First-principles data

hexagonal HfSn₂ in #180, Ti dopant on a Hf site (TiHf), doped with 16.7% titanium
functional: GGA-PBEsol
density of states within about 0.4 eV of the Fermi energy: 0.441 states/eV per atom

tetragonal TiN in #139, neutral Ti monovacancy (VTi), biaxial ε_∥ = +3.6% on (001), 32 atoms/cell
functional: GGA-PBE
average outward relaxation of the first-neighbor shell around the defect: 0.062 angstrom
largest displacement of a host atom: 0.083 angstrom

trigonal Hf₃WAl₂C₂ in #156, Si dopant on a C site (SiC) (next to 3 Hf and 3 W), doped with 12.5% silicon
functional: GGA-PBEsol
density of states within about 0.4 eV of the Fermi energy: 0.337 states/eV per atom

monoclinic W₂GeSi₃ in #10, neutral Si antisite on the Ge site (SiGe), supercell of 24 atoms
functional: r²SCAN
density of states within about 0.4 eV of the Fermi energy: 0.120 states/eV per atom

trigonal VS₂ in #164, 2D slab, 2-layer
functional: r2SCAN+D3(BJ)
electron work function: 5.64 eV

monoclinic W₂Mo₃S₃Se₇ in #8, Cl dopant on a S site (ClS) (site 3 of 3), 1 out of 6
functional: PBEsol0
calculated width of the largest electronic gap close to E_F: 0.925 eV
calculated occupied-unoccupied gap: 0.000 eV

trigonal WSTe in #164, As dopant on a Te site (AsTe), at a (0001) biaxial strain of -2.25% (ordered structure's axes), site fraction 1/8
functional: DFT-LDA
remark: doubtful: it includes the strain energy of another functional's geometry
energy of substitution: 0.10 eV

BaSrCuO3 in Pmmn, (100) surface, 7.4 Å film
functional: vdW-DF2
electron work function: 1.39 eV

orthorhombic InAlN₂ in #33, O dopant on a N site (ON) (site 2 of 2), doped with 12.5% oxygen
functional: r²SCAN
lattice parameter along the a axis: 5.714 angstrom
b-axis length: 6.711 angstrom
unit-cell parameter c: 5.391 angstrom
average distance from the dopant site to its 2 nearest neighbors: 1.852 angstrom
volumetric strain based on volume per atom: 1.489 %

monoclinic In₂Ga₂P₃Bi in #8, (010)-oriented surface, 4.1 Å thick layer
functional: GGA-PBEsol
conduction band minimum below the vacuum level: 3.63 eV

LaYO3 in P21/m, (010) surface, 3.8 Å film
functional: SevenNet-0 (machine-learned potential)
surface energy γ: 0.87 J/m²

TlInI₂, 2D slab
functional: GGA-PBEsol
remark: doubtful
conduction band minimum below the vacuum level: 2.81 eV

tetragonal SnPb₂S₃ in #139, (110)-oriented surface, 11.9 Å thick layer
functional: HSE06@PBE
conduction band minimum below the vacuum level: 3.05 eV

monoclinic BaN₂ in #15, C dopant on a N site (CN), 1 out of 16
functional: r²SCAN
density of states within about 0.4 eV of the Fermi energy: 0.490 states/eV per atom

rock-salt PbS
functional: r2SCAN+rVV10
V/N: 26.2 Å³/atom
expt.: volume 26.15 Å³/atom (diffraction)

TiOBr in Pmmn
functional: DFT-LDA
formation energy per atom: -2.54 eV atom⁻¹

PtCuAl3 in P3m1, neutral Pt interstitial, 30-atom cell, from the pure elements
functional: PET-MAD-S 1.6 (machine-learned potential)
formation energy E_f: -1.51 eV

tetragonal InLiO in #123, (110)-oriented surface, 6.2 Å thick layer
functional: WC
density of states within about 0.2 eV of the Fermi energy: 0.169 states/eV per atom

orthorhombic FeOF in #31, neutral Fe monovacancy (VFe), supercell of 24 atoms
functional: revPBE
net spin magnetization integrated over the cell: 2 μ_B
maximum atom-resolved spin moment: 3.508 μ_B

trigonal GaAl₃N₄ in #156
functional: GGA-PBEsol
lattice parameter along the a axis: 3.130 angstrom
unit-cell parameter c: 10.08 angstrom
mass density: 4.013 g/cc
mean nearest-neighbour distance: 1.902 angstrom
shortest nearest-neighbor distance: 1.897 angstrom

hexagonal InGaBiI in #186
functional: MACE-MPA-0 (machine-learned potential)
V/N: 38.5 Å³/atom

rhombohedral Cd₂NF in #166, (112̄0)-oriented surface, 5.2 Å thick layer
functional: AM05
density of states within about 0.2 eV of the Fermi energy: 0.507 states/eV per atom

ilmenite-type LiTaO₃ in #148, W dopant on a Ta site (WTa), doped with 12.5% tungsten
functional: GGA-PBEsol
calculated width of the largest electronic gap close to E_F: 3.534 eV
calculated occupied-unoccupied gap: 0.157 eV
expt.: undoped LiTaO3 (R3c): band gap 4.8 eV

rhombohedral GaAlNAs in #160, (112̄0)-oriented surface, 7.1 Å thick layer
functional: GGA-PBE
conduction band minimum below the vacuum level: 4.08 eV